Computed values

According to PBEsol, TiNb3Li4 (No. 229) ((111) plane strained biaxially by -3%) (remark: without LO-TO splitting) has an ω_max(Γ) of 518 cm⁻¹.
At the MACE-MPA-0 (machine-learned potential) level, Co2NiSn2S2 (No. 12) (remark: without LO-TO splitting) shows an ω_max(Γ) of 368 cm⁻¹.
According to PBEsol, YAlO3 (R-3c) (remark: without LO-TO splitting) has an ω_max(Γ) of 763 cm⁻¹.
According to PBE, β-lead(IV) oxide (No. 136) (uniaxial strain ε = -2% along [001]) (remark: without LO-TO splitting) has an ω_max(Γ) of 583 cm⁻¹. In experiments on unstrained PbO2 (P42/mnm), the highest zone-centre phonon is 653 cm⁻¹ (Raman).
According to MACE-MPA-0 (machine-learned potential), Nb2MoN3 (Immm) (remark: without LO-TO splitting) has an ω_max(Γ) of 563 cm⁻¹.
According to PET-MAD-S 1.6 (machine-learned potential), delta-AuSn (P63/mmc) (+1% uniaxial strain along [11-20]) (remark: without LO-TO splitting) has an ω_max(Γ) of 160 cm⁻¹.
At the GFN1-xTB (tight binding) level, a free-standing 2D crystal of ZrSSe (+1% equibiaxial in-plane strain) (remark: without LO-TO splitting) shows an ω_max(Γ) of 264 cm⁻¹.
According to PBE, rock-salt strontium selenide (remark: without LO-TO splitting) has an ω_max(Γ) of 128 cm⁻¹. Experiment gives SrSe (Fm-3m) a zone-centre TO phonon of 141 cm⁻¹.
At the PET-OMAD-S (machine-learned potential) level, Li6ZnO4 (P42/nmc) (+1% biaxial strain in the (001) plane) (remark: without LO-TO splitting) shows an ω_max(Γ) of 677 cm⁻¹.
At the SevenNet-l3i5 (machine-learned potential) level, B2 YRh (No. 221) (remark: without LO-TO splitting) shows an ω_max(Γ) of 125 cm⁻¹.
According to PET-OMat-S (machine-learned potential), Na3VAs2Cl2 (No. 42) (remark: without LO-TO splitting) has an ω_max(Γ) of 399 cm⁻¹.
At the r2SCAN level, HfAl (No. 123) (at the lattice parameters of TiAl) (remark: without LO-TO splitting) shows an ω_max(Γ) of 348 cm⁻¹.